Computed values

DFT (PBEsol) predicts that tetragonal Cs$_{3}$Ag$_{2}$Cl$_{3}$Br$_{2}$ [I4/mmm, No. 139] (remark: doubtful: the cell is unstable against strain in DFT) has a second-order elastic constant C$_{11}$ of 16.63 GPa, a second-order elastic constant C$_{12}$ of 26.53 GPa, a second-order elastic constant C$_{13}$ of 12.50 GPa, a second-order elastic constant C$_{33}$ of 38.05 GPa and a second-order elastic constant C$_{44}$ of 3.56 GPa.
r2SCAN+D3(BJ) predicts that Ca2Cu2Ga [C2/c] has an E$_{f}$ of -0.3 eV/atom.
mTASK predicts that the Sb$_{Cu}$ defect in tetragonal Cu$_{2}$CdGeTe$_{4}$ [I$\bar{4}$2m, No. 121] (sublattice concentration 1/8) has a calculated energy of the lowest unoccupied state relative to the highest occupied state of 0.000 eV.
DFT (PBEsol) gives triclinic Fe$_{2}$B$_{2}$O$_{5}$ [P$\bar{1}$, No. 2] a lattice parameter along the a axis of 3.063 Å, a lattice parameter b of 6.475 Å and a c-axis length of 8.824 Å. Measurements on it find a = 3.239, b = 6.168, c = 9.387 Å (single crystal, single-crystal X-ray diffraction, on the paper's own axes).